Simulation summary

| formula | symmetry | system | theory | remark | result | observed |
|---|---|---|---|---|---|---|
| TiTaSiGe | Pmmm | - | PET-OMAD-S (machine-learned potential) | - | minimum optical phonon frequency ω<sub>min</sub> at the Γ point (imaginary modes negative) -54.02 cm^-1 | - |
| cubic LiF | No. 225 | - | DFT-PBEsol | without LO-TO splitting | highest-frequency Γ mode without LO–TO splitting 306 cm^-1 | highest zone-centre phonon 305.2 cm⁻¹ |
| rhombohedral LaAgNCl | No. 160 | - | LDA (VWN) | - | harmonic average of the effective mass of holes over crystal directions 1.138 m_0 | - |
| FeNiPBr | - | 2D sheet, -0.8% in-plane uniaxial strain perpendicular to the shortest lattice vector | DFT-r2SCAN | doubtful | work function Φ 4.89 eV | - |
| tetragonal AlRuLa<sub>2</sub>O<sub>6</sub> | No. 123 | - | DFT-PBEsol | - | density of states within about 0.2 eV of the Fermi energy 0.279 states/eV per atom; spin polarization near E<sub>F</sub> 3.26 % | - |
| rhombohedral Sn<sub>4</sub>Ir<sub>3</sub>Ru | No. 146 | - | PET-OMat-S (machine-learned potential) | - | G<sub>Hill</sub> 49.46 GPa; VRH Young's modulus 135.3 GPa; elastic constant C<sub>11</sub> 237.4 GPa; elastic constant C<sub>12</sub> 139.2 GPa; elastic constant C<sub>13</sub> 139.4 GPa; elastic constant C<sub>33</sub> 226.8 GPa | - |
| Zn5HgSe6 | P3m1 | - | SevenNet-0 (machine-learned potential) | - | volume 24.7 Å3/atom | - |
| CoIr3Sn4 | R3 | - | DFT-PBEsol | - | volume 16.7 Å3/atom | - |
| cubic perovskite SnCsI<sub>3</sub> | - | uniaxial [001] strain of -2% | DFT-r2SCAN | doubtful | strain energy 2.745 meV atom⁻¹ | - |
| rhombohedral WHfLi<sub>2</sub>O<sub>6</sub> | No. 146 | uniaxial [0001] strain of -3% | SevenNet-0 (machine-learned potential) | - | volume 11.0 Å3/atom | - |
| trigonal CrNa<sub>2</sub>O<sub>2</sub>F | No. 164 | - | DFT-r2SCAN | - | highest spin magnetic moment among all atomic sites 2.930 μ_B | - |
| ordered W<sub>0.5</sub>Mo<sub>0.5</sub>S<sub>2</sub> | - | 2D sheet, +1.5% in-plane uniaxial strain perpendicular to the shortest lattice vector | HSE06@PBE | - | electron affinity 3.70 eV | - |